With HSE06+D3, we obtain for C14H12N2O4 in No. 2 a volume of 9.5 A^3/atom. Experiment gives it a volume of 9.71 Å³/atom (173 K, diffraction).
With HSE06+D3, we obtain for CO2 in Pnma (at 2 GPa) (remark: doubtful: two programs disagree under rev-vdW-DF2) a b lattice parameter of 4.986 Å.
With r2SCAN meta-GGA, we obtain for Sr4Ti3O10 in I4/mmm a unit cell dimension a of 3.911 Å, a c lattice constant of 28.20 Å, a density ρ of 5.037 g/cm3, a mean nearest-neighbour (NN) spacing of 2.111 Å, a shortest bond length from Sr to its first coordination sphere of 2.491 Å and a longest Sr bond length in the first coordination shell of 2.786 Å. In experiments on it, a = 3.9 Å (Ruddlesden-Popper n=3).
Calculations on Ga5AlSb3As3 in No. 156 with DFT (PBEsol) yield a unit cell dimension a of 4.178 Å, a c lattice constant of 20.46 Å, a density ρ of 5.183 g/cm3 and a mean nearest-neighbour (NN) spacing of 2.522 Å.